r²SCAN gives Ru7B3 (P63mc) (-2% biaxial strain in the (10-10) plane) a volume of 11.2 Å³ per atom. Measurements on unstrained Ru7B3 (P63mc) find a volume of 11.37 Å³/atom (diffraction).
non-SCC DFTB (tight binding) predicts that α-cristobalite SiO2 (-1% uniaxial strain along [001]) has a volume of 13.4 Å³ per atom. In the lab, unstrained SiO2 (P41212) shows a volume of 14.27 Å³/atom (diffraction).
PET-MAD-S 1.6 (machine-learned potential) gives alumotantite (AlTaO4) (-0.5% biaxial strain in the (010) plane) a volume of 10.0 Å³ per atom. Experimentally, unstrained AlTaO4 (Pbcn) has a volume of 10.06 Å³/atom (diffraction).
GGA-PBEsol predicts that NaCl-type YAs (at 1.5 GPa) has a volume of 23.4 Å³ per atom. Experimentally, YAs (Fm-3m) at ambient pressure has a volume of 24.21 Å³/atom (diffraction).